{"compound": "CaZnMn₄Se₈", "space_group": "F-43m", "method": "MACE-MPA-0 (machine-learned potential)", "remark": "not the ground state", "Hill-averaged shear modulus G_H [GPa]": 9.88, "VRH-averaged elastic modulus E [GPa]": 28.00, "highest Γ-point phonon frequency of the simulation cell [cm⁻¹]": 249.0, "Poisson's ratio from the Hill-averaged bulk and shear moduli": 0.417, "longitudinal sound speed in the polycrystalline material [km/s]": 3.802, "aggregate shear-wave velocity V_S [km/s]": 1.437}
{"compound": "Sn3SiGe8", "space_group": "P31m", "method": "MACE-MPA-0 (machine-learned potential)", "Hill-averaged shear modulus G_H [GPa]": 31.25, "VRH-averaged elastic modulus E [GPa]": 80.31, "highest Γ-point phonon frequency of the simulation cell [cm⁻¹]": 307.1, "mixing enthalpy with respect to P3m1 SnGe₃ and P3m1 SnSi₃ [meV per atom]": 2.014, "Poisson's ratio from the Hill-averaged bulk and shear moduli": 0.285, "Vickers hardness H_V from an empirical formula [GPa]": 4.719}
{"compound": "Na₂SrCdSb₂", "space_group": "Pmc2₁", "method": "SevenNet-l3i5 (machine-learned potential)", "Hill-averaged shear modulus G_H [GPa]": 8.80, "VRH-averaged elastic modulus E [GPa]": 23.77, "Poisson's ratio from the Hill-averaged bulk and shear moduli": 0.350, "longitudinal sound speed in the polycrystalline material [km/s]": 2.912, "aggregate shear-wave velocity V_S [km/s]": 1.397, "Debye temperature from elastic wave velocities [K]": 150.4}
{"compound": "wurtzite MgS", "space_group": "P63mc", "method": "DFT-PBEsol", "Hill-averaged shear modulus G_H [GPa]": 17.84, "VRH-averaged elastic modulus E [GPa]": 48.56, "C11 [GPa]": 85.17, "C12 [GPa]": 50.40, "C13 [GPa]": 44.15, "C33 [GPa]": 78.07}
{"compound": "cubic AlP", "method": "DFT-PBE", "Hill-averaged shear modulus G_H [GPa]": 46.41, "VRH-averaged elastic modulus E [GPa]": 116.8, "C11 [GPa]": 123.3, "C12 [GPa]": 59.29, "C44 [GPa]": 59.53, "Poisson's ratio from the Hill-averaged bulk and shear moduli": 0.259}
{"compound": "Hf₂ZrCN", "space_group": "R3m", "method": "SevenNet-0 (machine-learned potential)", "Hill-averaged shear modulus G_H [GPa]": 55.59, "VRH-averaged elastic modulus E [GPa]": 151.1, "C11 [GPa]": 292.4, "C12 [GPa]": 137.1, "C13 [GPa]": 126.4, "C33 [GPa]": 252.1}
{"compound": "ScGaF6", "space_group": "R-3", "method": "PET-MAD-S 1.6 (machine-learned potential)", "Hill-averaged shear modulus G_H [GPa]": 30.10, "VRH-averaged elastic modulus E [GPa]": 61.78, "highest Γ-point phonon frequency of the simulation cell [cm⁻¹]": 639.0, "mixing enthalpy with respect to R-3c GaF₃ and R-3c ScF₃ [meV per atom]": -0.473, "Poisson's ratio from the Hill-averaged bulk and shear moduli": 0.026, "longitudinal sound speed in the polycrystalline material [km/s]": 4.168}
{"compound": "HfZrCo₂Ni₂Si₄", "space_group": "C2/m", "method": "SevenNet-l3i5 (machine-learned potential)", "Hill-averaged shear modulus G_H [GPa]": 58.39, "VRH-averaged elastic modulus E [GPa]": 159.0, "highest Γ-point phonon frequency of the simulation cell [cm⁻¹]": 481.1, "Poisson's ratio from the Hill-averaged bulk and shear moduli": 0.361, "longitudinal sound speed in the polycrystalline material [km/s]": 5.976, "aggregate shear-wave velocity V_S [km/s]": 2.784}
{"compound": "GaAlSb2", "space_group": "Cm", "method": "PET-OMAD-S (machine-learned potential)", "Hill-averaged shear modulus G_H [GPa]": 27.67, "VRH-averaged elastic modulus E [GPa]": 69.62, "Poisson's ratio from the Hill-averaged bulk and shear moduli": 0.258, "longitudinal sound speed in the polycrystalline material [km/s]": 4.162, "aggregate shear-wave velocity V_S [km/s]": 2.377, "Debye temperature from elastic wave velocities [K]": 256.4}
{"compound": "GaVC₂", "space_group": "R3m", "method": "PET-OMat-S (machine-learned potential)", "Hill-averaged shear modulus G_H [GPa]": 49.52, "VRH-averaged elastic modulus E [GPa]": 134.3, "C11 [GPa]": 253.5, "C12 [GPa]": 132.0, "C13 [GPa]": 102.0, "C33 [GPa]": 225.3}
{"compound": "InGaNAs", "space_group": "R3m", "method": "PET-OMat-S (machine-learned potential)", "Hill-averaged shear modulus G_H [GPa]": 40.55, "VRH-averaged elastic modulus E [GPa]": 104.1, "C11 [GPa]": 149.5, "C12 [GPa]": 51.19, "C13 [GPa]": 37.55, "C33 [GPa]": 168.2}
{"compound": "rock-salt CdS", "method": "r2SCAN+D4", "Hill-averaged shear modulus G_H [GPa]": 37.16, "VRH-averaged elastic modulus E [GPa]": 97.42, "C11 [GPa]": 139.4, "C12 [GPa]": 58.98, "C44 [GPa]": 35.25, "Poisson's ratio from the Hill-averaged bulk and shear moduli": 0.311, "measured": "CdS (P63mc): Poisson's ratio = 0.364 (isotropic average of measured elastic constants); CdS (hexagonal, P63mc): shear modulus = 15 GPa (293 K, polycrystal average from single-crystal data), Young's modulus = 42 GPa (293 K, polycrystal average from single-crystal data)"}